{"formula": "Sc5Ru3(0001)", "sg": "P63/mcm, No. 193", "xc": "r²SCAN", "r2SCAN E_ads(CH4, molecular) [eV]": -0.25}
{"formula": "Nb3Co3CuInSn2(001)", "sg": "Imm2, No. 44", "case": "spin-restricted", "xc": "r²SCAN", "remark": "may be polar", "surface energy per unit area [J/m2]": 2.24}
{"formula": "Ca2HfZrN4", "sg": "P2/m, No. 10", "case": "neutral vacancy on the N sublattice, nitrogen chemical potential at its upper limit", "xc": "r²SCAN", "formation energy E_f [eV]": 3.41}
{"formula": "ZrRe15O32", "sg": "C2, No. 5", "xc": "r²SCAN", "mass per unit volume [g/cc]": 11.13, "energy relative to competing phases [meV atom⁻¹]": 56, "cohesive energy per atom [eV atom⁻¹]": 6.02}
{"formula": "ScAg3Hg2", "sg": "C2/m, No. 12", "xc": "r²SCAN", "volume [Å3/atom]": 19.4}
{"formula": "YCu16Zn7AlSi7Te32(010)", "sg": "Cm, No. 8", "xc": "r²SCAN", "remark": "may be polar", "surface energy per unit area [J/m2]": 0.43}
{"formula": "Lu2Sc3O7", "sg": "C2/m, No. 12", "xc": "r²SCAN", "rigidity modulus [GPa]": 106, "modulus of elasticity in tension [GPa]": 268}
{"formula": "6H-SrMnO3", "sg": "P63/mmc", "xc": "r²SCAN+U", "largest atomic magnetic moment [Bohr magnetons]": 2.51, "net magnetization [T]": 0.00, "energy advantage of parallel spin alignment over the best alternative arrangement [meV per magnetic atom]": -66, "experiment": "SrMnO3 (Pm-3m): ordered moment = 2.6 μB (for Mn, 77 K, neutron diffraction)"}